First-principles data

compound; space group; case; method; theoretical minimum vertical band gap [eV]; lab value
trigonal SnGeSi₂O₈; P3; -; HSE06@PBE; 5.411; -
rhombohedral Al₂PAs; R3m; +1.5% axial strain in the [11-20] direction; RPBE; 2.041; -
α-quartz SiO2; P3221; -; DFT (PBEsol); 6.081; SiO2 (P42/mnm): optical gap 8.75 eV (single crystal, 290 K, optical absorption threshold)
zincblende aluminum nitride; -; ε_biax = +2% in the (111) plane; GW (G₀W₀@PBE); 5.070; AlN (F-43m): smallest direct gap 5.93 eV (film, spectroscopic ellipsometry)
orthorhombic zirconium germanate; Cmmm; -; revPBE; 1.338; -
cubic Mg₃PCl₃; Pm-3m; -; DFT (PBE); 2.390; -
CsRbHfF6; P3m1; -; GW (G₀W₀@PBE); 10.31; -
InGaAlN3; P3m1; -; HSE06@PBE; 1.558; -
orthorhombic ScPb₂NbO₆; Pmm2; +1% axial strain in the [010] direction; r2SCAN meta-GGA; 2.771; unstrained ScPb2NbO6 (alloy, Pm-3m): band gap 3.2 eV (optical absorption edge)
monoclinic Sn₃Si₂GeSe₁₂; P2; external pressure of 2.5 GPa; HSE06@PBE; 1.549; -
LaY2AlO6; P3m1; -; HSEsol; 4.720; -
orthorhombic LiH₂OCl; Cmcm; -; SCAN; 6.297; -
PbF2; Fm-3m; -; DFT-LDA; 4.420; band gap 5.0 eV (CaF2 type, approximate)
tetragonal LiPN₂; I-42d; ε_biax = -0.5% in the (001) plane; HSE06@PBE; 5.950; -
trigonal InGaAlP₃; P3m1; ε_biax = -3% in the (0001) plane; LAK; 2.028; -
SnSi3; Fmm2; -; r2SCAN meta-GGA; 0.483; -
Ga2SeS; P-3m1; -; HSE06@PBE; 2.011; -
trigonal Sn₅Si₇; P3m1; ε_biax = +1.6% in the (10-10) plane; HSE06 hybrid DFT; 0.292; -
cubic HfZr₃Se₈; P-43m; -; r2SCAN meta-GGA; 0.836; -
MgZn3O4; Pmm2; +1.6% uniaxial strain along [100]; HSE06 hybrid DFT; 2.856; Mg0.25Zn0.75O (alloy, wurtzite, P63mc): band gap 3.8 eV (film, 300 K, optical absorption)
triclinic Hf₃ZrO₈; P1; -; B3LYP; 5.835; -
ZrS2; -; sheet, +0.75% uniaxial strain along a shortest lattice vector; PBE0@PBE; 3.493; -
orthorhombic Cd₃Mg₄O₇; Imm2; -; r2SCAN meta-GGA; 1.696; -
tetragonal magnesium metagermanate; P4mm; -; HSE06@PBE; 4.043; MgGeO3 (Pbca): optical gap 5.68 eV (polycrystal, 295 K, diffuse reflectance)